compound  symmetry  case  experiment  method  result
Sc3Zn2Ga  P-3m1, No. 164  -  -  r2SCAN  lattice constant a 4.710 Å; lattice constant c 5.779 Å
Na2In2GeSe6  Cc  Sb substituting for Ge, 1 in 4  -  PBEsol  lattice constant a 12.78 Å; lattice constant b 8.167 Å; lattice constant c 12.83 Å; mean distance from the doped site to its 4 nearest neighbours 2.606 Å; change in volume per atom 0.795 %
ytterbium dibromide  Pnnm, No. 58  -  a = 6.63, b = 6.93, c = 4.37 Å (diffraction, on the paper's own axes)  HSE06  lattice constant a 6.605 Å; lattice constant b 6.863 Å; lattice constant c 4.318 Å; density 5.648 g/cm³; mean distance to the nearest neighbour 2.875 Å; shortest distance between two atoms 2.875 Å
V2Fe3Ge  P6_3/mmc, No. 194  -  -  r2SCAN  lattice constant a 4.693 Å; lattice constant c 7.791 Å